First-principles data

[r2SCAN] film of Ta on amorphous SiO2 (remark: a learned potential made the glass): unrelaxed W_sep = 2.763 J m-2
[r2SCAN with HSE06 band edges] Ca2PtSnO6 (P2_1/c, monoclinic), aluminum substituting for tin, at the defect's most favorable μ limit (remark: further charges may be stable): energy of formation for net charge 0 with the electron chemical potential at the VBM = 1.51 eV
[GW (G0W0 from r2SCAN)] 2H-silver indium oxide: calculated bandgap = 2.01 eV; vs observed: AgInO2 (R-3m): optical gap = 1.9 eV (optical onset)
[r2SCAN] LaNiZnSn2 (P4/nmm, tetragonal): K/μ = 3.45, transverse wave speed cT = 1.78 km s⁻¹, average sound velocity = 2.00 km s⁻¹, Debye temperature (ΘD) = 214 K
[r2SCAN] monoclinic HfO2 (P21/c), Ba on Hf's site next to C on O's site (remark: the host may rearrange around Ba_Hf–C_O(+4); Ba_Hf–C_O(+4) may not be converged): (4+/2+) defect level above the top of the valence band = 1.55 eV
[r2SCAN] Sr6CdZr(BO3)6 (R-3, rhombohedral): conduction-band polaron mass = 3.5 m_e
[r2SCAN] FeRuAl2 (I4/mmm, tetragonal): ΔEf = -0.47 eV/atom
[r2SCAN] BaHgBe2F8 (C2/m, monoclinic): absolute value of the nuclear quadrupole coupling constant of mercury = 183 MHz, highest-frequency Hg NQR line = 97.7 MHz